{"formula": "rhombohedral GeBiSbS4", "sg": "No. 160", "xc": "rev-vdW-DF2", "cell volume per atom [Å³ per atom]": 23.7}
{"formula": "zinc-blende MgSe", "sg": "F-43m", "xc": "DFT-PBE", "cell volume per atom [Å³ per atom]": 26.9}
{"formula": "monoclinic Zn7CdS2Se2Te4", "sg": "No. 6", "xc": "PET-OMat-S (machine-learned potential)", "cell volume per atom [Å³ per atom]": 26.4}
{"formula": "hexagonal trisilver arsenide", "sg": "No. 194", "xc": "DFT-PBE", "cell volume per atom [Å³ per atom]": 18.2}
{"formula": "ThP2", "sg": "Pnma", "xc": "PET-OMat-S (machine-learned potential)", "cell volume per atom [Å³ per atom]": 21.7}
{"formula": "delafossite CuRhO2", "sg": "No. 166", "xc": "DFT-PBEsol", "cell volume per atom [Å³ per atom]": 11.7, "lab value": "volume 11.71 Å³/atom (diffraction)"}
{"formula": "triclinic Ga2Sc5InN8", "sg": "No. 1", "xc": "DFT-PBE", "cell volume per atom [Å³ per atom]": 13.5}
{"formula": "tausonite (strontium titanium oxide)", "xc": "PET-OMAD-S (machine-learned potential)", "cell volume per atom [Å³ per atom]": 11.8, "lab value": "volume 11.91 Å³/atom (diffraction)"}
{"formula": "cubic Pb4C3Ge", "sg": "No. 215", "xc": "DFT-PBE", "cell volume per atom [Å³ per atom]": 22.5}
{"formula": "monoclinic WMo3Se2Te6", "sg": "No. 6", "xc": "rev-vdW-DF2", "cell volume per atom [Å³ per atom]": 24.2}
{"formula": "rock-salt manganese monoxide", "sg": "No. 225", "xc": "rigid-ion Morse (force field)", "remark": "not the ground state", "cell volume per atom [Å³ per atom]": 10.9, "lab value": "volume 10.97 Å³/atom (diffraction)"}
{"formula": "tetragonal Na4MgTe2Cl2", "sg": "No. 139", "xc": "DFT-PBE", "cell volume per atom [Å³ per atom]": 26.4}
{"formula": "ilmenite-type zinc tin trioxide", "xc": "DFT-PBE", "cell volume per atom [Å³ per atom]": 11.9}
{"formula": "Ti2N2O", "sg": "Cc", "xc": "MACE-MPA-0 (machine-learned potential)", "cell volume per atom [Å³ per atom]": 10.7}
{"formula": "trigonal ZrTi2N3", "sg": "No. 164", "xc": "DFT-r2SCAN", "cell volume per atom [Å³ per atom]": 10.4}
{"formula": "Hf2NbCN2", "sg": "I4mm", "xc": "DFT-PBEsol", "cell volume per atom [Å³ per atom]": 11.3}
{"formula": "tetragonal TiZrO4", "sg": "No. 119", "xc": "DFT-PBEsol", "cell volume per atom [Å³ per atom]": 12.7}
{"formula": "hexagonal ThCd3", "sg": "No. 194", "xc": "DFT-PBEsol", "cell volume per atom [Å³ per atom]": 23.9}
{"formula": "Pb2SSe", "sg": "R-3m", "xc": "DFT-PBEsol", "cell volume per atom [Å³ per atom]": 26.9}
{"formula": "Na2Cd3S4", "sg": "P-43m", "xc": "PET-OMAD-S (machine-learned potential)", "cell volume per atom [Å³ per atom]": 24.6}
{"formula": "hexagonal Ti4CoAlN2", "sg": "No. 187", "xc": "DFT-PBEsol", "cell volume per atom [Å³ per atom]": 12.1}
{"formula": "monoclinic Nb4P4SeS3", "sg": "No. 5", "xc": "DFT-PBEsol", "cell volume per atom [Å³ per atom]": 16.1}
{"formula": "monoclinic Nb2AsP", "sg": "No. 7", "xc": "DFT-PBE", "cell volume per atom [Å³ per atom]": 16.9}
{"formula": "monoclinic NiCu6", "sg": "No. 12", "xc": "MEAM (force field)", "cell volume per atom [Å³ per atom]": 11.7}